First-principles data

Q: What does AFQMC on the volume (with the RPA's size correction) give for BiOF (space group Pbcm, no. 57)?
A: The bulk modulus by AFQMC is 75 GPa, the volume by AFQMC is 14.51 Å³ per atom and the correction by AFQMC to the volume is -1.6 %.
In experiments on BiOF (P4/nmm), the volume is 14.57 Å³/atom (diffraction).